Simulation summary

| formula | symmetry | lab value | functional | result |
|---|---|---|---|---|
| B20 PdGa | - | a = 4.897 Å (295 K, Guinier powder X-ray diffraction) | r²SCAN | density 9.923 g/cm3; mean nearest-neighbor separation 2.542 Å; a 4.904 Å; mean distance between the gallium site and the 7 closest atoms 2.629 Å |
| Ag2GeTe2Se | Cmc21 | - | r²SCAN | density 5.861 g/cm3; mean nearest-neighbor separation 2.561 Å; a 13.26 Å; b 7.536 Å; unit-cell parameter c 7.061 Å; mean distance between the selenium site and the 4 closest atoms 2.586 Å |
| LuRu2RhB2 | Cmmm | - | r²SCAN | density 10.81 g/cm3; mean nearest-neighbor separation 2.306 Å; a 5.518 Å; b 9.316 Å; unit-cell parameter c 2.998 Å; mean distance between the lutetium site and the 20 closest atoms 3.109 Å |
| Ti2NiGa | P4/mmm | - | r²SCAN | density 6.510 g/cm3; mean nearest-neighbor separation 2.649 Å; a 2.781 Å; unit-cell parameter c 7.394 Å; mean distance between the titanium site and the 14 closest atoms 2.863 Å |